{"compound": "rubidium potassium calcium hydride RbKCaH₄", "space_group": "I4mm", "method": "SCAN", "calculated max. energy gap near EF [eV]": 3.821, "calculated E_LUMO − E_HOMO [eV]": 3.821}
{"compound": "MgZnSi₂P₄", "space_group": "I4̄", "method": "GW (G0W0 from HSE06)", "calculated max. energy gap near EF [eV]": 2.181, "calculated E_LUMO − E_HOMO [eV]": 2.181}
{"compound": "thallium aluminum iodide TlAlI₄", "space_group": "P2₁/c", "system": "selenium substitutional on iodine (site 1 of 4), substituted fraction x = 1/16", "method": "PBEsol", "calculated max. energy gap near EF [eV]": 2.823, "calculated E_LUMO − E_HOMO [eV]": 0.188}
{"compound": "TlBr (thallous bromide)", "space_group": "P6₃/mmc", "system": "lead substitutional on thallium, substituted fraction x = 1/18", "method": "HSE06", "calculated max. energy gap near EF [eV]": 2.429, "calculated E_LUMO − E_HOMO [eV]": 0.000, "experimental value": "undoped TlBr (cubic, Pm-3m): band gap = 2.68 eV (298 K)"}
{"compound": "W₃MoS₂Se₆", "space_group": "P6̄m2", "system": "iodine substitutional on sulfur, substituted fraction x = 1/6", "method": "HSE06+D3(BJ)", "calculated max. energy gap near EF [eV]": 0.829, "calculated E_LUMO − E_HOMO [eV]": 0.000}
{"compound": "In4TeSe2S", "space_group": "Pm", "method": "r²SCAN+D3(BJ)", "calculated max. energy gap near EF [eV]": 0.708, "calculated E_LUMO − E_HOMO [eV]": 0.708}
{"compound": "cubic barium tin oxide", "system": "tungsten substitutional on barium, substituted fraction x = 1/7", "method": "DD-r²SCANH", "remark": "doubtful: the moment doesn't fit the electron count, so bands are partly filled on this k-mesh", "calculated max. energy gap near EF [eV]": 1.830, "calculated E_LUMO − E_HOMO [eV]": 0.000, "total spin moment per cell [μ_B]": 3.25, "largest atomic spin magnetic moment [μ_B]": 1.613, "experimental value": "undoped BaSnO3 (perovskite, Pm-3m): band gap = 3.2 eV"}
{"compound": "Mg₂Cd₃Se₂Te₃", "space_group": "Cm", "system": "neutral lithium in an interstitial position, cell size N_atoms = 30", "method": "HLE17", "calculated max. energy gap near EF [eV]": 1.754, "calculated E_LUMO − E_HOMO [eV]": 0.000}
{"compound": "HgTe", "space_group": "F-43m", "system": "As substituting for Hg, 1 in 16", "method": "HSE06", "calculated max. energy gap near EF [eV]": 0.588, "calculated E_LUMO − E_HOMO [eV]": 0.000, "experimental value": "undoped HgTe (F-43m): band gap = 0 eV (a semimetal, at an unstated temperature)"}
{"compound": "magnesium zinc selenide MgZnSe₂", "space_group": "P3m1", "system": "phosphorus substitutional on selenium (next to 1 Mg and 3 Zn), substituted fraction x = 1/18", "method": "r2SCAN", "calculated max. energy gap near EF [eV]": 2.169, "calculated E_LUMO − E_HOMO [eV]": 0.000}
{"compound": "indium gallium phosphide InGa₇P₈", "space_group": "R3m", "method": "SCAN0", "calculated max. energy gap near EF [eV]": 2.840, "calculated E_LUMO − E_HOMO [eV]": 2.840}
{"compound": "TaO₂F (tantalum dioxyfluoride)", "space_group": "Imma", "system": "neutral tantalum vacancy defect, cell size N_atoms = 32", "method": "HSE06", "calculated max. energy gap near EF [eV]": 2.483, "calculated E_LUMO − E_HOMO [eV]": 0.033, "total spin moment per cell [μ_B]": 3, "largest atomic spin magnetic moment [μ_B]": 0.642, "experimental value": "undoped TaO2F (Pm-3m): optical gap = 4.1 eV (powder, diffuse reflectance)"}
{"compound": "BiBO₃ (bismuth orthoborate)", "space_group": "P2₁/c", "method": "DSH", "calculated max. energy gap near EF [eV]": 5.384, "calculated E_LUMO − E_HOMO [eV]": 5.384}
{"compound": "zinc nitride ZnN₆", "space_group": "C2", "system": "gold substitutional on zinc, Au doping level: 12.5%", "method": "HISS", "remark": "doubtful: the cell isn't fully relaxed", "calculated max. energy gap near EF [eV]": 2.378, "calculated E_LUMO − E_HOMO [eV]": 2.217, "total spin moment per cell [μ_B]": 1, "largest atomic spin magnetic moment [μ_B]": 0.495}
{"compound": "scandium gallium nitride ScGaN₂", "space_group": "R3̄m", "system": "neutral gallium vacancy defect, cell size N_atoms = 28", "method": "DD-PBE0", "remark": "doubtful: the moment doesn't fit the electron count, so bands are partly filled on this k-mesh", "calculated max. energy gap near EF [eV]": 1.905, "calculated E_LUMO − E_HOMO [eV]": 0.000, "total spin moment per cell [μ_B]": 1.75, "largest atomic spin magnetic moment [μ_B]": 0.174}
{"compound": "scrutinyite (lead(IV) oxide)", "system": "iron substitutional on lead, substituted fraction x = 1/8", "method": "r²SCAN0", "remark": "doubtful: the moment doesn't fit the electron count, so bands are partly filled on this k-mesh", "calculated max. energy gap near EF [eV]": 0.775, "calculated E_LUMO − E_HOMO [eV]": 0.000, "total spin moment per cell [μ_B]": 2.75, "largest atomic spin magnetic moment [μ_B]": 2.829, "experimental value": "undoped PbO2 (β, P42/mnm): optical gap = 1.7 eV"}
{"compound": "RbSbS2", "space_group": "P-1", "method": "DSH", "calculated max. energy gap near EF [eV]": 3.282, "calculated E_LUMO − E_HOMO [eV]": 3.282}
{"compound": "NaPS₃", "space_group": "P2₁/m", "system": "oxygen substitutional on sulfur (site 3 of 5), substituted fraction x = 1/24", "method": "HSE06", "calculated max. energy gap near EF [eV]": 3.209, "calculated E_LUMO − E_HOMO [eV]": 3.209}
{"compound": "AlB₃P₃As", "space_group": "Pm", "method": "N12", "calculated max. energy gap near EF [eV]": 0.466, "calculated E_LUMO − E_HOMO [eV]": 0.466}
{"compound": "Y₃SbO₇", "space_group": "Cmcm", "method": "HSE06", "calculated max. energy gap near EF [eV]": 4.964, "calculated E_LUMO − E_HOMO [eV]": 4.964}
{"compound": "Sr3La4O9", "space_group": "R3", "system": "neutral Sr-on-La antisite (site 2 of 4), 32-atom cell", "method": "HSE06", "remark": "doubtful: the k-mesh, or the interpolation on it, may be too coarse", "calculated max. energy gap near EF [eV]": 4.338}
{"compound": "α-potassium octahydrotriborate", "system": "carbon substitutional on boron (4-fold site), substituted fraction x = 1/12", "method": "HSE06", "calculated max. energy gap near EF [eV]": 2.842, "calculated E_LUMO − E_HOMO [eV]": 2.842, "total spin moment per cell [μ_B]": 1, "largest atomic spin magnetic moment [μ_B]": 0.257}
{"compound": "Ruddlesden–Popper Sr₃Ti₂O₇", "space_group": "I4/mmm", "system": "sulfur substitutional on oxygen (site 1 of 3), substituted fraction x = 1/28", "method": "PBEsol", "calculated max. energy gap near EF [eV]": 1.458, "calculated E_LUMO − E_HOMO [eV]": 1.458, "experimental value": "undoped Sr3Ti2O7 (I4/mmm): band gap = 3.22 eV (powder, photoelectrochemical photocurrent spectrum)"}
{"compound": "double perovskite Sr₂GdRuO₆", "system": "neutral oxygen self-interstitial, cell size N_atoms = 40", "method": "HSE06", "remark": "not the ground state", "calculated max. energy gap near EF [eV]": 2.148, "calculated E_LUMO − E_HOMO [eV]": 2.148, "total spin moment per cell [μ_B]": 40, "largest atomic spin magnetic moment [μ_B]": 6.912}
{"compound": "indium aluminum oxide In₃AlO₆", "space_group": "R3̄", "system": "cadmium substitutional on aluminum (site 1 of 2), substituted fraction x = 1/4", "method": "DD-r²SCANH", "calculated max. energy gap near EF [eV]": 2.634, "calculated E_LUMO − E_HOMO [eV]": 0.000, "total spin moment per cell [μ_B]": 1, "largest atomic spin magnetic moment [μ_B]": 0.116}
{"compound": "Ca₃WO₆ (tricalcium tungstate)", "space_group": "R3̄", "system": "bromine substitutional on oxygen (site 2 of 2), substituted fraction x = 1/24", "method": "DD-r²SCANH", "calculated max. energy gap near EF [eV]": 3.363, "calculated E_LUMO − E_HOMO [eV]": 2.611, "total spin moment per cell [μ_B]": 1, "largest atomic spin magnetic moment [μ_B]": 0.501, "experimental value": "undoped Ca3WO6 (P21/c): band gap = 3.6 eV (powder, diffuse reflectance)"}
{"compound": "Mg₂SiO₄ (magnesium orthosilicate)", "space_group": "Cmc2₁", "system": "rhenium substitutional on silicon, substituted fraction x = 1/6", "method": "MVS", "calculated max. energy gap near EF [eV]": 1.658, "calculated E_LUMO − E_HOMO [eV]": 1.658, "experimental value": "undoped Mg2SiO4 (forsterite, Pnma): band gap = 8.7 eV (300 K, normal-incidence specular reflectance)"}
{"compound": "CsSnFBr₂", "space_group": "P1̄", "system": "neutral bromine vacancy defect (site 1 of 2), cell size N_atoms = 30", "method": "HISS", "calculated max. energy gap near EF [eV]": 2.092, "calculated E_LUMO − E_HOMO [eV]": 1.496, "total spin moment per cell [μ_B]": 1, "largest atomic spin magnetic moment [μ_B]": 0.096}
{"compound": "cesium potassium antimonide CsKSb₃", "space_group": "Fmmm", "method": "HSE06", "calculated max. energy gap near EF [eV]": 0.298, "calculated E_LUMO − E_HOMO [eV]": 0.298}
{"compound": "TlGeVCl₆", "space_group": "P312", "system": "neutral oxygen in an interstitial position, cell size N_atoms = 27", "method": "r²SCANh", "remark": "doubtful", "calculated max. energy gap near EF [eV]": 0.960}
{"compound": "potassium lead zirconium telluride K₂PbZrTe₄", "space_group": "P2/m", "method": "HISS", "calculated max. energy gap near EF [eV]": 0.929, "calculated E_LUMO − E_HOMO [eV]": 0.929}
{"compound": "zinc rhenium fluoride ZnReF₆", "space_group": "R3̄", "system": "oxygen substitutional on fluorine, O doping level: 16.7%", "method": "HSE06", "calculated max. energy gap near EF [eV]": 2.222, "calculated E_LUMO − E_HOMO [eV]": 2.016, "total spin moment per cell [μ_B]": 2, "largest atomic spin magnetic moment [μ_B]": 0.972}